First-principles data

We ran PET-OMat-S (machine-learned potential) on IrMoSi [F-43m, #216] (remark: without LO-TO splitting) and found that its highest zone-center phonon is 289 cm-1.

When A15 trivanadium silicide [Pm-3n, #223] is calculated with DFT (LDA), the volume is 12.3 Å³/atom. Experiment gives it a volume of 13.30 Å³/atom (diffraction).

We ran DFT (LDA) on lanthanum oxide [P-3m1, #164] (biaxially strained by +2.4% in the (10-10) plane) (remark: without LO-TO splitting) and found that its highest zone-center phonon is 443 cm-1. Measurements on unstrained La2O3 (P-3m1) find a highest zone-centre phonon of 408 cm⁻¹ (single crystal, Raman spectroscopy).

When AsBi3O7 [P-1, #2] (biaxially strained by -0.5% in the (001) plane) is calculated with DFT (PBE), the hole mass (harmonic mean over directions) is 1.851 m_e, the energy relative to the unstrained cell is 0.457 meV/atom and the mean in-plane stress, positive in tension is -0.699 GPa.

We ran GFN1-xTB (tight binding) on Al5As5GaP [P3m1, #156] and found that its volume is 17.3 Å³/atom.

We ran DFT (r2SCAN) on BaPd2As2 [P4/mmm] and found that its volume is 22.3 Å³/atom.

We ran DFT (LDA) on Al5InSb6 [P31m] (+2% biaxial strain in the (0001) plane) and found that its lattice constant a is 7.697 Å, its lattice constant c is 7.109 Å, its density is 4.463 g/cm³, its mean distance to the nearest neighbour is 2.682 Å, its shortest distance from Sb to its first shell of neighbours is 2.667 Å and its longest distance from Sb to its first shell of neighbours is 2.816 Å.

We ran PBE+D3(BJ) on S3SeSnTa [P3m1, #156] and found that its volume is 21.5 Å³/atom.

When MnTe [P63/mmc] (at 6 GPa) is calculated with DFT (LDA), the magnetic moment is 0.00 μB/atom.

When RhRu9 [P-6m2, #187] is calculated with DFT (r2SCAN), the lattice constant a is 2.707 Å, the lattice constant c is 21.39 Å, the density is 12.39 g/cm³, the mean distance to the nearest neighbour is 2.637 Å, the shortest distance from Ru to its first shell of neighbours is 2.618 Å and the longest distance from Ru to its first shell of neighbours is 2.707 Å.

We ran DFT (LDA) on AlBN2 [P-62m, #189] and found that its calculated smallest direct gap is 2.457 eV.

When TaNbW2S4Se4 [P-6m2] (+1.6% biaxial strain in the (0001) plane) is calculated with GFN1-xTB (tight binding), the density of states within about 0.4 eV of the Fermi level is 0.544 states/eV per atom, the energy relative to the unstrained cell is 5.072 meV/atom and the mean in-plane stress, positive in tension is 2.797 GPa.

We ran rSCAN on PdNi3Si4 [Pm] (remark: doubtful: it includes the strain energy of another functional's geometry) and found that its formation energy is -0.45 eV/atom.

We ran DFT (PBE) on hexagonal Na3Sb [P63/mmc] (remark: without LO-TO splitting) and found that its highest zone-center phonon is 208 cm-1.

We ran PBE+U on Cr5Mn5Ni2O16 [Cm, #8] and found that its magnetic moment is 1.46 μB/atom.

When cubic perovskite potassium nickel trifluoride is calculated with HSEsol, the largest spin moment on one atom is 1.746 μB. In experiments on it, the ordered moment is 2.2 μB (cubic, for Ni, 4.2 K).

When HfZrS4 [P3m1] is calculated with rev-vdW-DF2, the hole mass (harmonic mean over directions) is 0.760 m_e, the shear modulus (Hill average) is 22.54 GPa, the Young's modulus (Hill average) is 56.31 GPa, the elastic constant C11 is 138.2 GPa and the elastic constant C12 is 27.82 GPa.

We ran DFT (r2SCAN) on AlCu [P-1] (+2% uniaxial strain along [001]) and found that its density of states within about 0.2 eV of the Fermi level is 0.207 states/eV per atom, its energy relative to the unstrained cell is 3.464 meV/atom and its uniaxial stress, positive in tension is 3.949 GPa.

We ran DFT (r2SCAN) on PdPtTe2Se2 [P2/m] (on the lattice of PdNiTe2Se2) and found that its calculated band gap is 0.00 eV.

When Ga7P3Sb4 [R3m, #160] (-1% uniaxial deformation along [0001]) is calculated with DFT (PBEsol), the volume is 24.7 Å³/atom.

When GeSiO4 [Cmmm] (+1% uniaxial strain along [010]) is calculated with DFT (PBE), the static dielectric constant is 14.4.

When RuRh2Ni [P3m1] is calculated with DFT (PBEsol), the formation energy is 0.07 eV/atom.

When FeCo3 [Cmmm] is calculated with DFT (PBEsol), the density of states within about 0.2 eV of the Fermi level is 0.991 states/eV per atom, the mean Fermi velocity is 3.107 10⁵ m/s, the spin polarisation near the Fermi level is -65.33 % and the largest spin moment on one atom is 2.490 μB.

We ran SevenNet-l3i5 (machine-learned potential) on AlN3Sc2 [I4/mmm, #139] and found that its elastic constant C44 is 157.2 GPa, its Poisson's ratio (Hill average) is 0.237, its longitudinal speed of sound in a polycrystal is 9.809 km/s, its transverse speed of sound in a polycrystal is 5.758 km/s and its elastic Debye temperature is 863.4 K.